IrRuSi2 (P4/mmm, tetragonal), nickel on the iridium site (Ni_{Ir}), 1 in 8
functional: r2SCAN
a: 2.968 Å
c lattice constant: 5.746 Å
average of the 14 shortest interatomic distances from the doping site: 2.690 Å
per-atom volume change ΔV/V0: -1.069 %

LaTe3 (lanthanum tritelluride) (Cmcm, orthorhombic)
functional: PBE+D3(BJ)
a: 4.384 Å
cell parameter along the b axis: 26.09 Å
c lattice constant: 4.363 Å
crystallographic density Dx: 6.946 g/cm^3
avg. NN distance rNN: 3.162 Å
mean interlayer distance: 13.04 Å
experiment: a = 4.392, b = 26.245, c = 4.417 Å (powder XRD, on the paper's own axes), density = 6.88 g/cm³ (orthorhombic (pseudotetragonal))

Sn2Si4C3Ge3 (P3m1, trigonal)
functional: r2SCAN
a: 3.658 Å
c lattice constant: 18.15 Å

MoTiN2 (P6_3/mmc, hexagonal), vanadium on the molybdenum site, 1 in 8
functional: PBE
a: 2.859 Å
c lattice constant: 11.12 Å
average of the 6 shortest interatomic distances from the doping site: 2.141 Å
per-atom volume change ΔV/V0: -0.704 %

Au5Pd5La2 (P-3m1, trigonal)
functional: PBE
a: 5.509 Å
c lattice constant: 9.215 Å

Ti (titanium), (111) film, about 14 Å thick
functional: PBE
a: 2.908 Å
avg. NN distance rNN: 2.822 Å
distance between the outermost atomic planes: 11.64 Å

SnGe4Si (P3m1)
functional: PBEsol
a: 4.090 Å
c lattice constant: 10.04 Å

Cs2Na2TeS (P4mm), As substituting for S, 1 in 4
functional: PBE
a: 5.157 Å
c lattice constant: 8.355 Å
average of the 4 shortest interatomic distances from the doping site: 3.095 Å
per-atom volume change ΔV/V0: 2.424 %

fluorite calcium difluoride
functional: PBEsol
a: 5.399 Å
experiment: a = 5.463 Å (fluorite type)

IrLaSi3 (I4mm, tetragonal)
functional: PBE
a: 4.304 Å
c lattice constant: 9.900 Å
experiment: a = 4.278, c = 9.831 Å (BaNiSn3 type, powder x-ray diffraction)

CSi2 (Imma, orthorhombic)
functional: PBEsol
a: 2.582 Å
cell parameter along the b axis: 11.64 Å
c lattice constant: 4.836 Å
crystallographic density Dx: 3.115 g/cm^3
avg. NN distance rNN: 1.817 Å
minimum distance between any two atoms: 1.544 Å

HfNbAlC (P-3m1), B substituting for C (next to 6 Nb), 1 in 8
functional: PBE
a: 3.200 Å
c lattice constant: 14.19 Å
average of the 6 shortest interatomic distances from the doping site: 2.239 Å
per-atom volume change ΔV/V0: 0.565 %

ZnCdMg2Te4 (P3m1, trigonal), aluminum on the cadmium site (Al_{Cd}), 1 in 4
functional: PBEsol
a: 4.495 Å
c lattice constant: 14.66 Å
average of the 4 shortest interatomic distances from the doping site: 2.681 Å
per-atom volume change ΔV/V0: -0.459 %

Mo2SeTe3 (P3m1, trigonal), bismuth on the tellurium site (Bi_{Te}) (site 3 of 3), 1 in 12
functional: rev-vdW-DF2
a: 3.470 Å
c lattice constant: 13.81 Å
average of the 3 shortest interatomic distances from the doping site: 2.875 Å
per-atom volume change ΔV/V0: -0.148 %

RuW (R-3m, rhombohedral)
functional: PBEsol
a: 2.748 Å
c lattice constant: 13.39 Å
crystallographic density Dx: 16.21 g/cm^3
avg. NN distance rNN: 2.738 Å
minimum distance between any two atoms: 2.738 Å

Ba2TiRuO6 (P4/mmm), Bi substituting for Ti, 1 in 4
functional: PBE
a: 4.095 Å
c lattice constant: 8.184 Å
average of the 6 shortest interatomic distances from the doping site: 2.233 Å
per-atom volume change ΔV/V0: 5.725 %

TaFe2 (P63/mmc), Zn substituting for Fe (site 2 of 2), 12.5% Zn
functional: PBEsol
a: 4.745 Å
c lattice constant: 7.842 Å
average of the 6 shortest interatomic distances from the doping site: 2.430 Å
per-atom volume change ΔV/V0: 3.446 %

Al2AsBi (R3m, rhombohedral)
functional: LDA
a: 4.215 Å
c lattice constant: 20.76 Å
crystallographic density Dx: 5.269 g/cm^3
avg. NN distance rNN: 2.522 Å
minimum distance between any two atoms: 2.453 Å

GaAs (gallium monoarsenide) (I-4m2, tetragonal), under +3% of biaxial strain in the (001) plane
functional: PBEsol
a: 4.127 Å

NbZr3Hf2N6 (P3m1, trigonal)
functional: PBEsol
a: 3.113 Å
c lattice constant: 16.32 Å

stannite copper zinc tin selenide, silver on the copper site (Ag_{Cu}), 1 in 8
functional: PBE
a: 5.794 Å
c lattice constant: 11.61 Å
average of the 4 shortest interatomic distances from the doping site: 2.618 Å
per-atom volume change ΔV/V0: 1.574 %

GeIn2Te4 (R-3m)
functional: r²SCAN+rVV10
a: 4.245 Å
c lattice constant: 40.58 Å
crystallographic density Dx: 6.393 g/cm^3
avg. NN distance rNN: 2.906 Å
mean interlayer distance: 13.53 Å

GaNb4Se8 (F-43m), Te substituting for Se (3-fold site), 12.5% Te
functional: r2SCAN
a: 10.56 Å
average of the 3 shortest interatomic distances from the doping site: 2.729 Å
per-atom volume change ΔV/V0: 2.118 %

ReSSe (P-6m2, hexagonal)
functional: PBE+D3(BJ)
a: 3.161 Å
c lattice constant: 12.38 Å
crystallographic density Dx: 9.219 g/cm^3
avg. NN distance rNN: 2.468 Å
mean interatomic distance between rhenium and its 6 nearest neighbouring atoms: 2.468 Å